Calculated properties

r2SCAN gives tetragonal InAg4Mn3 (No. 139) (in the Mn3Pd4In lattice) a magnetic moment per atom of 1.52 μB/atom.

Experimentally, Sn4Pd (Ccce) has a volume of 23.55 Å³/atom (diffraction). MS-PBEl gives orthorhombic Sn4Pd (No. 68) a mean atomic volume of 23.9 Å^3/atom.

MACE-MPA-0 (machine-learned potential) predicts that tetragonal In5Ni (No. 140) has a mean atomic volume of 22.9 Å^3/atom.

SevenNet-l3i5 (machine-learned potential) predicts that SrCuSe2 (Cmcm) (+2.4% biaxial strain in the (001) plane) has a mean atomic volume of 27.7 Å^3/atom.

As measured, unstrained C18H12F4 (P-1) has a volume of 10.41 Å³/atom (183 K, diffraction). HSE06+D3 predicts that triclinic C18H12F4 (No. 2) (uniaxial [010] strain of +1%) has a mean atomic volume of 10.2 Å^3/atom.

MS0 gives monoclinic TaAg2PO6 (No. 12) a calculated energy gap of 2.50 eV.

PBEsol predicts that Heusler Co2FeGe (under biaxial strain of +2% in the (001) plane, other dimensions fixed) has an avg. NN distance rNN of 2.479 angstrom, a distance from cobalt to the closest atom in its first coordination shell of 2.479 angstrom and a longest center-to-vertex distance in the Co coordination polyhedron of 2.479 angstrom.

LDA gives trigonal PbMnTeO6 (No. 149) (remark: not the ground state) a largest local magnetic moment (spin contribution) of 2.610 Bohr magnetons.

r2SCAN+D3(BJ) predicts that trigonal ReWS2Se2 (No. 156) has a mean atomic volume of 19.1 Å^3/atom.

SCAN+rVV10 predicts that monoclinic GeSbS (No. 12) (remark: doubtful: it includes the strain energy of another functional's geometry) has a formation enthalpy of -0.14 eV atom⁻¹.

AM05 predicts that CsCl-type rhodium aluminide (biaxially strained by +1.5% in the (001) plane) has a mean atomic volume of 13.3 Å^3/atom.

r2SCAN gives monoclinic Au2PtLa (No. 15) (P = 1.5 GPa) a lattice parameter a of 5.318 angstrom, a lattice constant b of 13.70 angstrom, a unit-cell edge length c of 5.325 angstrom, a density ρ of 14.14 g/cc, an avg. NN distance rNN of 2.810 angstrom and a distance from platinum to the closest atom in its first coordination shell of 2.735 angstrom.

HSE06 gives cubic Ni7W (No. 225) (uniaxial [111] strain of +0.8%) (remark: doubtful) a largest local magnetic moment (spin contribution) of 1.039 Bohr magnetons.

HSE06 gives RhPt8 (I4/mmm) (+1.5% uniaxial strain along [001]) a N(E) within ~0.2 eV of EF of 1.427 states/eV per atom, an E_strained − E_unstrained of 0.825 meV per atom and an axial stress under uniaxial loading (tensile positive) of 1.451 GPa.

SOGGA11 predicts that trigonal Pt2SnS2Se4 (No. 156) (uniaxial [0001] strain of -0.75%) has a N(E) within ~0.2 eV of EF of 0.081 states/eV per atom.

PBEsol predicts that rhombohedral InAgSeTe (No. 160) (biaxially strained by +2.4% in the (0001) plane) has a N(E) within ~0.2 eV of EF of 0.277 states/eV per atom, an E_strained − E_unstrained of 8.667 meV per atom and a direction-averaged in-plane stress σip (positive for tension) of 1.998 GPa.

r2SCAN gives trigonal Ti2VSi2C5 (No. 156) a magnetic moment per atom of 0.09 μB/atom.

Stillinger-Weber (force field) predicts that trigonal HgCdSTe (No. 156) (biaxially strained by +1% in the (11-20) plane) has an E_strained − E_unstrained of 1.510 meV per atom and a direction-averaged in-plane stress σip (positive for tension) of 0.827 GPa.

SevenNet-0 (machine-learned potential) gives monoclinic NbFeLaBaO6 (No. 8) a lowest zone-center optical phonon frequency (negative if imaginary) of -64.81 cm^-1.

PBEsol predicts that trigonal Zn4S2SeTe (No. 156) (uniaxial [0001] strain of -2%) has a mean atomic volume of 21.8 Å^3/atom.

r2SCAN gives cubic Cu4YCd (No. 216) a formation enthalpy of -0.25 eV atom⁻¹.

SevenNet-0 (machine-learned potential) predicts that orthorhombic NiMo4 (No. 69) has a lowest zone-center optical phonon frequency (negative if imaginary) of 47.82 cm^-1.

rVV10 gives triclinic C4H4TlI3N2 (No. 2) (+1.5% [010] uniaxial strain, lateral dimensions fixed) (remark: doubtful) an electron effective mass m* of 1.67 m_e.

r2SCAN gives trigonal IrBaSiO6 (No. 149) (shear strain of +4.5% between the [0001] and [11-20] directions) an avg. NN distance rNN of 1.902 angstrom, a distance from barium to the closest atom in its first coordination shell of 2.627 angstrom and a longest center-to-vertex distance in the Ba coordination polyhedron of 2.756 angstrom.